crystal  symmetry  system  method  remark  result  measured
monoclinic La₄S₂TeSeH₄  C2/m  biaxially strained by -1.5% in the (010) plane  DFT-r2SCAN  -  ε(0) 14.8  -
Hf2SnS2Se4  P3m1  -  r2SCAN+D3(BJ)-ATM  -  volume per atom 24.8 Å3/atom  -
MgZn2Se3  I-4m2  -  PET-OMat-S (machine-learned potential)  -  lowest Γ-point phonon frequency excluding acoustic modes (imaginary reported as negative) 62.86 cm-1; direction-averaged lattice contribution to the thermal conductivity at 300 K 11.25 W/m-K; κ_lat ⊥ c at 300 K 12.62 W/m-K; directionally averaged lattice thermal conductivity at 300 K without isotope scattering 11.76 W/m-K  MgZn2Se3 (alloy, P63mc): thermal conductivity = 2.287 W/(m K) (295 K, photopyroelectric calorimetry)
tetragonal CaLa₂Zn  P4/mmm  -  DFT-HSE06  -  density of states N(E) averaged over approximately E_F ± 0.2 eV 0.662 states/eV per atom; mean Fermi speed 3.173 10⁵ m/s; Hill-averaged shear modulus G_H 19.77 GPa; Young's modulus (Voigt–Reuss–Hill average) 47.99 GPa; elastic modulus C11 57.43 GPa; elastic modulus C12 20.62 GPa  -
tetragonal B₄P₂AsSb  P4̄m2  -1.5% uniaxial deformation along [001]  DFT-PBEsol  -  volume per atom 13.4 Å3/atom  -
Ga3AlP2As2  Fmm2  -  DFT (LDA)  -  E_form -0.42 eV per atom  -
monoclinic CoInSi  P2₁/m  biaxially strained by +3% in the (010) plane  DFT-PBEsol  -  lowest Γ-point phonon frequency excluding acoustic modes (imaginary reported as negative) 100.8 cm-1  -
orthorhombic InGaNBi  Pmn2₁  -  PET-OMat-S (machine-learned potential)  without LO-TO splitting  highest-frequency Γ mode without LO–TO splitting 509 cm-1  -
Cd2ZnTe3  Cmc21  -  PET-OMat-S (machine-learned potential)  -  Hill-averaged shear modulus G_H 15.33 GPa; Young's modulus (Voigt–Reuss–Hill average) 40.38 GPa; isotropic Poisson ratio (VRH) 0.317; polycrystalline longitudinal sound velocity 3.232 km s⁻¹; polycrystalline transverse sound velocity 1.672 km s⁻¹; θ_D from elastic constants 172.1 K  -
orthorhombic GaAlS₃  Cmc2₁  -  MACE-MPA-0+D3(BJ) (machine-learned potential)  -  E_form -0.98 eV per atom  -
orthorhombic Ti₃SnO₈  C222  -  DFT-PBEsol  -  Hill-averaged shear modulus G_H 49.29 GPa; Young's modulus (Voigt–Reuss–Hill average) 135.7 GPa; highest Γ-point phonon frequency of the simulation cell 795.8 cm-1; alloy formation enthalpy from the I41/amd parent compounds TiO₂ and SnO₂ 21.82 meV atom⁻¹; isotropic Poisson ratio (VRH) 0.376; polycrystalline longitudinal sound velocity 7.448 km s⁻¹  -
hexagonal TiB₂  -  -  PBEsol+DMFT  -  maximum long-time d-shell magnetic moment in the paramagnetic phase 0.060 μB; largest instantaneous d-electron local moment 1.552 μB; quasiparticle mass enhancement 1/Z 1.084  -
orthorhombic In₄AlP₄Sb  Imm2  -0.75% uniaxial deformation along [010]  DFT-HSE06  -  calculated VBM–CBM gap 0.96 eV  -
HfNb3CN3  P3m1  -  DFT-HSE06  -  density of states N(E) averaged over approximately E_F ± 0.2 eV 0.347 states/eV per atom  -
WPt3  P63/mmc  -  r2SCAN+rVV10  -  volume per atom 15.1 Å3/atom  -
rhombohedral Pb₄CdSTe₄  R3m  -  r2SCAN+rVV10  -  volume per atom 31.1 Å3/atom  -